Calculated properties

Task: estimate the PBE+D3(BJ) result for Ge<sub>5</sub>Si<sub>2</sub>C<sub>5</sub> (Pm).
Answer: density of states within about 0.4 eV of the Fermi energy 0.062 states/eV per atom

Task: estimate the PET-OMat-S (machine-learned potential) result for the (0 1 0) surface plane of PtNiCu<sub>2</sub> (Cm) (7.9 Å film).
Answer: surface energy γ 1.89 J/m^2

Task: estimate the revPBE+D3(BJ) result for the (001) surface of rock-salt GaN (Fm-3m) (6.4 Å film).
Answer: vacuum work function 4.54 eV
In the lab, GaN (P63mc) shows a work function of 4.1 eV.

Task: estimate the PBEsol result for a neutral Al-on-Ga antisite in Al3GaN4 (Pm-3m) (32-atom cell).
Answer: average outward displacement of the defect's nearest neighbors -0.035 Å and largest atomic shift in the host crystal 0.035 Å

Q: What does PBEsol give for In substituting for Zn in CuZnO2 (R3m) (25% In)?
A: The density of states within about 0.4 eV of the Fermi energy is 0.493 states/eV per atom.

Q: What does PBE give for a selenium dopant on a sulfur site in galena (lead(II) sulfide) (Fm-3m) (1 in 16)?
A: The substitution energy E<sub>sub</sub> is 0.00 eV.

Q: What does r2SCAN give for the (0 0 1) surface plane of scheelite-type silver perrhenate (8.5 Å film)?
A: The surface energy γ is 0.28 J/m^2.

Task: estimate the PBEsol result for Pb<sub>3</sub>ZrTi<sub>2</sub>O<sub>9</sub> (Pm).
Answer: theoretical largest energy gap near the Fermi level 2.003 eV and theoretical energy separation between the highest filled and lowest empty states 2.003 eV

Task: estimate the PBE+D3(BJ) result for an atomically thin sheet of InGaS<sub>2</sub> (R3m) (1 layer).
Answer: formation energy from the elements -0.58 eV atom⁻¹

Q: What does PBEsol give for the (1 0 0) surface plane of RuO<sub>2</sub> (ruthenium(IV) oxide) (P4<sub>2</sub>/mnm) (11.2 Å film)?
A: The surface energy γ is 1.67 J/m^2.

Q: What does PBE give for PdAuIn<sub>8</sub> (C222)?
A: The theoretical E<sub>gap</sub> is 0.00 eV.

Task: estimate the SevenNet-l3i5 (machine-learned potential) result for pyrite-type platinum diantimonide.
Answer: formation energy from the elements -0.49 eV atom⁻¹
Experiment gives it a formation enthalpy of -161 kJ/mol (at 298 K, by direct synthesis calorimetry).